DFT results

Q: What does DFT-r2SCAN give for NbSi4Ta2Ti in Pmm2, #25?
A: The near-Fermi-level density of states (DOS, window half-width ≈ 0.2 eV) is 0.411 states/eV per atom.

Q: What does DFT-r2SCAN give for Ag3Pt in Pnnm, #58?
A: The near-Fermi-level density of states (DOS, window half-width ≈ 0.2 eV) is 0.331 states/eV per atom.

Q: What does DFT-r2SCAN give for cubic SrRuO3 in Pm-3m?
A: The near-Fermi-level density of states (DOS, window half-width ≈ 0.2 eV) is 0.230 states/eV per atom, the spin polarisation in the vicinity of the Fermi level is -63.05 % and the maximum spin magnetic moment on a single atom is 1.458 μ_B.
In experiments on SrRuO3 (Pnma), the ordered moment is 1.4 μB (for Ru, neutron powder diffraction).

Task: estimate the LDA+SOC result for B2 ZrRu in Pm-3m (at 10 GPa).
Answer: near-Fermi-level density of states (DOS, window half-width ≈ 0.2 eV) 0.303 states/eV per atom and mean carrier speed at the Fermi energy 6.742 10⁵ m/s